Simulation summary

## Hf3Zn5 (space group Cmcm)
r2SCAN results
mean atomic volume: 16.8 Å³/atom

## crichtonite-type BaMn₃Ti₁₈O₃₈
r2SCAN+U results
mean atomic volume: 11.0 Å³/atom
expt.: volume = 10.95 Å³/atom (diffraction)

## Mg2GeO4 (space group Fd-3m)
r2SCAN results
mean atomic volume: 10.0 Å³/atom
expt.: volume = 10.01 Å³/atom (diffraction)

## orthorhombic Ca₅(BO₃)₃Cl (space group #20)
PBE0 results
mean atomic volume: 12.8 Å³/atom

## CaZnSn (space group P63/mmc)
r2SCAN results
mean atomic volume: 25.1 Å³/atom
expt.: CaZnSn (P63mc): volume = 23.86 Å³/atom (diffraction)

## orthorhombic Cu₂Sc₂O₅ (space group #33)
HSE06 results
mean atomic volume: 11.2 Å³/atom
expt.: volume = 11.26 Å³/atom (diffraction)

## double perovskite Sr₂CdTeO₆
HSEsol results
mean atomic volume: 13.3 Å³/atom

## LiHgPS4 (space group I-4)
r2SCAN results
mean atomic volume: 23.6 Å³/atom

## cubic Co₃CdN (space group #221)
r2SCAN results
mean atomic volume: 11.2 Å³/atom
expt.: volume = 11.34 Å³/atom (diffraction)

## L10 TiGa
r2SCAN+rVV10 results
mean atomic volume: 15.3 Å³/atom

## In2Te2S (space group Imm2)
r2SCAN+rVV10 results
mean atomic volume: 32.7 Å³/atom

## orthorhombic Nb₁₄S₅ (space group #62)
r2SCAN results
mean atomic volume: 16.4 Å³/atom
expt.: volume = 16.24 Å³/atom (diffraction)